{"formula": "GeSi3", "sg": "P3m1", "case": "(11-20) surface, 7.7 Å film, hydrogen-capped", "xc": "r2SCAN", "CBM depth below vacuum [eV]": 3.1}
{"formula": "ordered Cd0.5Mg0.5S0.75Se0.25", "sg": "No. 25", "case": "Bi(Mg) defect (next to 4 S), x_Bi = 25%", "xc": "r2SCAN", "maximum local spin moment [Bohr magnetons]": 0.354}
{"formula": "IrPtAl2", "sg": "P4/mmm", "case": "neutral Al-on-Pt antisite, 32-atom cell", "xc": "LDA", "density of states within about 0.4 eV of the Fermi energy [states/eV per atom]": 0.283}
{"formula": "HfS4Sn", "sg": "No. 164", "case": "In(Sn) defect, substituted fraction x = 1/4", "xc": "r2SCAN+D3(BJ)", "substitution energy [eV]": 0.7}
{"formula": "Ge3Ni2Pd3V", "sg": "No. 38", "xc": "SevenNet-l3i5 (machine-learned potential)", "remark": "doubtful: it relaxed to a cell whose proportions differ from the given one's by over 8%", "bulk modulus [GPa]": 167}
{"formula": "Ga6Te2SSe3", "case": "sheet", "xc": "PBEsol", "mean 2D Young's modulus [N/m]": 68.19}
{"formula": "Co3Ge2", "sg": "P-6m2", "xc": "SCAN", "density of states within about 0.2 eV of the Fermi energy [states/eV per atom]": 0.617, "spin polarization around the Fermi energy [%]": -31.71, "maximum local spin moment [Bohr magnetons]": 1.250}
{"formula": "ZrTa2C3", "sg": "P-3m1", "case": "(10-10) surface, 5.5 Å film", "xc": "PBEsol", "mean distance to the closest neighbouring atom [angstrom]": 2.037, "vertical distance between the film's topmost and bottommost nuclei [angstrom]": 4.306, "minimum interatomic distance [angstrom]": 1.983}
{"formula": "Pb4SnTe5", "sg": "No. 12", "case": "neutral Sn(Pb) defect (site 1 of 2), 30 atoms per supercell", "xc": "PBEsol", "mean outward relaxation of the nearest neighbours around the defect [angstrom]": -0.052, "largest host-atom relaxation distance [angstrom]": 0.063}
{"formula": "CuInO2(11-20) surface", "sg": "No. 156", "case": "film thickness 7.0 Å", "xc": "PBE", "valence band maximum below the vacuum level [eV]": 4.7}
{"formula": "6R-CaSi2", "case": "Cd(Ca) defect, substituted fraction x = 1/8", "xc": "r2SCAN", "substitution energy [eV]": 2.3}
{"formula": "BCo2PW2(010) surface", "sg": "No. 31", "case": "film thickness 5.8 Å", "xc": "PW91", "remark": "doubtful: it includes the strain energy of another functional's geometry", "E_surf [J m⁻²]": 2.5}
{"formula": "AgKO3Si(001) surface", "sg": "No. 15", "case": "film thickness 7.5 Å", "xc": "PBE0@PBE", "calculated bandgap [eV]": 4.6}
{"formula": "O8SiZr3", "sg": "No. 215", "case": "neutral V(Zr) defect, 48-atom supercell, elemental reference states", "xc": "MACE-MPA-0 (machine-learned potential)", "E_f [eV]": 15.4}
{"formula": "chalcopyrite AgGaS2", "sg": "I-42d", "xc": "HSE06@PBE", "calculated bandgap [eV]": 1.9, "experiment": "band gap = 2.76 eV (298 K)"}
{"formula": "HfN2W", "sg": "No. 187", "xc": "PBE", "bulk modulus [GPa]": 299}
{"formula": "cubic F3NaZn", "xc": "PBE", "mean high-frequency relative permittivity": 2.217, "polarization-averaged long-wavelength refractive index": 1.489, "birefringence Δn (n_e − n_o)": 0.000, "experiment": "F3NaZn (Pnma): refractive index = 1.44 (powder, at 589 nm, grain immersion in white light)"}
{"formula": "Nb2Sn6V4Y", "sg": "No. 21", "xc": "SCAN", "density of states within about 0.4 eV of the Fermi energy [states/eV per atom]": 0.519}
{"formula": "L12-ordered Fe3Pt(111) surface", "case": "film thickness 8.5 Å", "xc": "PBEsol", "E_surf [J m⁻²]": 2.3}
{"formula": "Ti2VN3", "sg": "I4/mmm", "xc": "BLYP", "density of states within about 0.2 eV of the Fermi energy [states/eV per atom]": 0.566}
{"formula": "rutile-type IrO2", "case": "neutral V(O) defect, 24 atoms per supercell", "xc": "PBE", "density of states within about 0.4 eV of the Fermi energy [states/eV per atom]": 0.502}
{"formula": "GeSiO4", "sg": "C2221", "xc": "LDA", "calculated bandgap [eV]": 4.7}
{"formula": "GeSi2O6", "sg": "C2", "case": "neutral Si-on-Ge antisite, 36-atom cell", "xc": "mBJ", "calculated width of the largest electronic gap close to E_F [eV]": 7.230, "calculated E_LUMO − E_HOMO [eV]": 7.230}
{"formula": "Ba2MnO3", "sg": "No. 15", "case": "neutral V(Ba) defect (site 1 of 2), 24-atom supercell, elemental reference states", "xc": "r2SCAN+rVV10", "remark": "not the ground state; doubtful: it includes the strain energy of another functional's geometry", "E_f [eV]": 3.9}
{"formula": "MoSSe", "sg": "No. 12", "case": "2D sheet, 1 monolayer", "xc": "HSE06@PBE", "valence band maximum below the vacuum level [eV]": 5.7}
{"formula": "GeN4Si2(010) surface", "sg": "No. 11", "case": "film thickness 4.4 Å", "xc": "PBE0@PBE", "valence band maximum below the vacuum level [eV]": 7.1}
{"formula": "ordered W0.5Mo0.5N(11-20) surface", "sg": "No. 156", "case": "film thickness 5.8 Å", "xc": "PBEsol", "E_surf [J m⁻²]": 1.6}
{"formula": "Cs2PbSnBr6", "sg": "P4/mmm", "xc": "revPBE+D3(BJ)", "volume per atom [A^3/atom]": 40}
{"formula": "IrO5W(010) surface", "sg": "No. 38", "case": "film thickness 5.9 Å", "xc": "PBE", "E_vac − E_F [eV]": 5.2}
{"formula": "BaF6Sn", "sg": "No. 148", "case": "Bi(Sn) defect, substituted fraction x = 1/4", "xc": "PBEsol", "total spin moment per cell [Bohr magnetons]": 0.998, "maximum local spin moment [Bohr magnetons]": 0.235}
{"formula": "B2 CoFe(110) surface", "case": "film thickness 10.1 Å", "xc": "MEAM (force field)", "E_surf [J m⁻²]": 2.5}
{"formula": "LaNbO8Si2(100) surface", "sg": "No. 119", "case": "film thickness 10.4 Å", "xc": "PBE", "mean distance to the closest neighbouring atom [angstrom]": 1.738, "vertical distance between the film's topmost and bottommost nuclei [angstrom]": 9.293, "minimum interatomic distance [angstrom]": 1.597}